DFT results

Compound & Space group & Method & Volume [Å³ per atom] & experiment \\
\hline
Ni$_4$MoTa$_5$Ru$_6$ & Fmm2 & MACE-MPA-0 (machine-learned potential) & 14.3 & - \\
RuW$_2$Ta$_3$ & P4/mmm & GGA-PBEsol & 16.2 & - \\
MnV4PtC2 & Immm, orthorhombic & HSE & 10.9 & - \\
W5Mo & C2/m & GGA-PBEsol & 15.6 & - \\
ordered Zr$_{0.75}$Ti$_{0.25}$Se & Fdd2 & r²SCAN & 19.4 & - \\
SrLa4Se5 & I4/mmm & PET-OMat-S (machine-learned potential) & 28.8 & - \\
CdLiAgSiSe$_4$ & I$\bar{4}$ & optB86b-vdW & 24.8 & - \\
Ga$_2$Mg$_5$Ca & C2/m & HSE & 23.2 & - \\
CuZrSiP & P4/nmm & r²SCAN & 15.2 & - \\
Ga$_2$Zn$_4$Y & Cmmm & r²SCAN & 16.9 & - \\
RhSc$_3$ & Pnma & r²SCAN+D3(BJ) & 20.9 & - \\
Hg$_2$Cd$_2$MgS$_5$ & Imm2 & HSE & 25.1 & - \\
Y$_3$Ca$_3$As$_2$PS$_3$ & Cm & PET-MAD-S 1.6 (machine-learned potential) & 24.1 & - \\
HgCd$_4$STe$_4$ & R3m & Stillinger-Weber (force field) & 31.9 & - \\
KFe2Se3 & Cmcm & GGA-PBEsol & 21.7 & - \\
Ge$_4$Sn$_4$Se$_3$STe$_4$ & Pm & GGA-PBEsol & 26.0 & - \\
CdO & Fm-3m & GGA-PBEsol & 13.0 & volume 12.94 Å³/atom (diffraction) \\
Sr2SbBr & I41/amd & r²SCAN+D4+SOC & 36.0 & - \\
ScBi3Se6 & P21/m & GGA-PBEsol & 26.8 & - \\
CuLaBaS$_3$ & P2$_1$/m & GGA-PBEsol & 25.3 & - \\
IrPtNi2Al4 & C2/m & HSE & 13.0 & - \\
PbFI & P4/nmm & vdW-DF-cx & 26.1 & volume 26.33 Å³/atom (293 K, diffraction) \\
Ba$_2$GeO$_2$Te$_2$ & P2$_1$/m & r²SCAN & 26.6 & - \\
TbNi2Ge2 & I4/mmm, tetragonal & CHGNet 0.3.0 (machine-learned potential) & 16.2 & - \\